Simulation summary

r2SCAN run on HfNaCsO₃ [I4mm, No. 107] finished: static k value = 10
r2SCAN run on Mn2VGa [Fm-3m] finished: atomic volume = 14 A^3/atom; vs lab value: volume 14.15 Å³/atom (diffraction)
r2SCAN, from the Fermi surface run on CuNi₂Ti [Pmmn, No. 59] finished: average plasma frequency = 4.21 eV
PBEsol run on Zn₃Cu₂Ca [P6/mmm, No. 191] finished: net magnetic moment μ = 0.0 μB per atom